Simulation summary

monoclinic Zn₄Pd₆SnPb [C2/m, #12], on the lattice of Mg4Pd6SnPb
functional: r²SCAN
theoretical VBM–CBM gap: 0.0 eV

Cu4Ni [I4/mmm]
functional: LDA
theoretical VBM–CBM gap: 0.0 eV
observed: Cu0.8Ni0.2 (alloy): band gap = 0 eV (metallic, no gap)

tetragonal NbCoSe₂ [P4̄m2, #115], +1.2% biaxial strain in the (001) plane
functional: rVV10
theoretical VBM–CBM gap: 0.0 eV

PbFCl-type ZrOS
functional: r²SCAN
theoretical VBM–CBM gap: 1.2 eV

C18H12As4 [P-1]
functional: RS-DDH
remark: doubtful: the cells may differ in a second way, such as a distortion that only some of them made, so their differences needn't come from the stated change
theoretical VBM–CBM gap: 2.2 eV

orthorhombic TiPdGeSi [Pmn2₁, #31], on the lattice of TiNiGeSi
functional: optPBE-vdW
theoretical VBM–CBM gap: 0.0 eV

infinite-layer SrCuO₂, -2.4% biaxial strain in the (100) plane
functional: HSE06
theoretical VBM–CBM gap: 0.0 eV
observed: unstrained SrCuO2 (phase not stated): optical gap = 1.8 eV

monoclinic La₂NiPtO₆ [C2/m, #12], spins 120° spiral
functional: HSE06
theoretical VBM–CBM gap: 3.3 eV

monoclinic PdTeO₃ [P2₁/m, #11], +2% biaxial strain in the (001) plane
functional: LDA
theoretical VBM–CBM gap: 0.6 eV

trigonal BaRhSO₆ [P312, #149]
functional: HSE06
remark: doubtful: the cells may differ in a second way, such as a distortion that only some of them made, so their differences needn't come from the stated change
theoretical VBM–CBM gap: 0.0 eV

orthorhombic ordered Sn₀.₅Ge₀.₅O₂ [Cmmm, #65], -2.4% biaxial strain in the (100) plane
functional: sX-LDA
theoretical VBM–CBM gap: 3.3 eV

Bi2Te3-type In₂Te₃ [R3̄m, #166], at 1 GPa
functional: rVV10
theoretical VBM–CBM gap: 0.0 eV
observed: In2Te3 (sphalerite, F-43m) at ambient pressure: band gap = 1.04 eV

FePtNi14 [Amm2]
functional: HISS
theoretical VBM–CBM gap: 0.0 eV

orthorhombic CuMoO₄ [Cmcm, #63], +2.4% uniaxial strain along [100], other dimensions held
functional: GW (G₀W₀@HSE06)
theoretical VBM–CBM gap: 5.1 eV

hexagonal SrNiO₃, at 9 GPa
functional: revM06
theoretical VBM–CBM gap: 5.0 eV

monoclinic TaTi₅C₂ [Pm, #6]
functional: r²SCAN
theoretical VBM–CBM gap: 0.0 eV

monoclinic CdSnZn₂O₄ [P2/m, #10], on the lattice of MgSnZn2O4
functional: HSE06
theoretical VBM–CBM gap: 0.9 eV

C4HAs5 [P21/c]
functional: r2SCAN+D3(BJ)
theoretical VBM–CBM gap: 0.7 eV

BaSrZr2O6 [P4mm], on the lattice of BaSrTi2O6
functional: GGA-PBEsol
theoretical VBM–CBM gap: 3.4 eV

cubic La₂Pd₂O₇ [Fd3̄m, #227], on the lattice of La2Ni2O7
functional: GGA-PBEsol
theoretical VBM–CBM gap: 0.6 eV

monoclinic In₃AlN₂As₂ [Pm, #6]
functional: TASK
theoretical VBM–CBM gap: 0.0 eV

monoclinic TiReSe₄ [P2/m, #10]
functional: r2SCAN+rVV10
theoretical VBM–CBM gap: 0.0 eV

cubic ScPt₇ [Fm3̄m, #225]
functional: HSE06
theoretical VBM–CBM gap: 0.0 eV

Pb3SnS3Se [R3m]
functional: rSCAN
theoretical VBM–CBM gap: 0.3 eV

monoclinic C₆H₄ClNO [P2₁, #4], -2% biaxial strain in the (100) plane
functional: rVV10
theoretical VBM–CBM gap: 0.5 eV

C20H12Cl2N4O4 [Cc]
functional: HSE06+D3(BJ)
theoretical VBM–CBM gap: 2.4 eV

tetragonal LiZn₂GaO₄ [I4̄2m, #121]
functional: HSE06
theoretical VBM–CBM gap: 3.6 eV

Mg3Y2O6 [R3m]
functional: HSE06
theoretical VBM–CBM gap: 3.8 eV

trigonal MgHfN₂ [P3m1, #156], -1.5% biaxial strain in the (11-20) plane
functional: r2SCANh
theoretical VBM–CBM gap: 3.5 eV

tetragonal MgPb₂ZnS₄ [I4̄, #82], at 3 GPa
functional: HSE06
theoretical VBM–CBM gap: 1.9 eV

CdSnP₂ chalcopyrite, +3.6% shear strain between [110] and [001]
functional: B3LYP
theoretical VBM–CBM gap: 1.3 eV
observed: unstrained CdSnP2 (I-42d): band gap = 1.17 eV

tetragonal VMo₈ [I4/mmm, #139], +0.8% biaxial strain in the (001) plane
functional: HSE06
theoretical VBM–CBM gap: 0.0 eV